{"formula": "YSnVS5", "sg": "P21/m", "xc": "r²SCAN+rVV10", "density [g/cm3]": 4.07, "E_hull (compound itself excluded from the hull) [meV atom⁻¹]": 37, "cohesive energy of the solid [eV atom⁻¹]": 4.82}
{"formula": "CsTlGe2Te3", "sg": "P213", "xc": "DFT-HSE06", "calculated direct band gap [eV]": 1.79, "calculated band gap with SOC [eV]": 1.39}
{"formula": "In2WN4", "sg": "R-3", "case": "spin polarisation off", "xc": "DFT-r2SCAN", "calculated direct band gap [eV]": 2.35}
{"formula": "Hf2SiN4", "sg": "P-3m1", "xc": "DFT-r2SCAN", "cell volume per atom [Å³/atom]": 12.1}
{"formula": "MoB2O6", "sg": "Cm", "xc": "DFT-r2SCAN", "density [g/cm3]": 2.99, "cohesive energy of the solid [eV atom⁻¹]": 6.17}
{"formula": "AlRuO4", "sg": "I4_1md", "xc": "DFT-r2SCAN", "incompressibility [GPa]": 237}
{"formula": "SrV2O4Se2", "sg": "P1", "xc": "DFT-r2SCAN", "remark": "the magnetic order is undecided", "maximum local magnetic moment [μ_B]": 1.11, "J_s [T]": 0.14, "Fermi-level spin polarization magnitude [%]": 95, "energy gain of the FM state over the most stable alternative spin configuration [meV per magnetic atom]": 1}
{"formula": "Sc4CS3", "sg": "P2/c", "xc": "DFT-r2SCAN", "formation energy [eV atom⁻¹]": -1.87}
{"formula": "Ti2CN4", "sg": "P3", "xc": "r²SCAN+rVV10", "net magnetic moment μ [μB per atom]": 0.00}
{"formula": "LaMn3AlN4", "sg": "I41/a", "xc": "DFT-HSE06", "cell volume per atom [Å³/atom]": 12.5}
{"formula": "Hf3Zn11(010)", "sg": "Immm", "xc": "DFT-r2SCAN", "surface formation energy [J/m^2]": 1.41}
{"formula": "Cs2KEuF6", "sg": "Fm-3m", "xc": "the Hubbard-I limit (on PBEsol, with multiplets scaled to measurement)", "Δ_CT (occupied bands → 4f states) [eV]": 4.85, "rare-earth valence (Hubbard-I)": 3}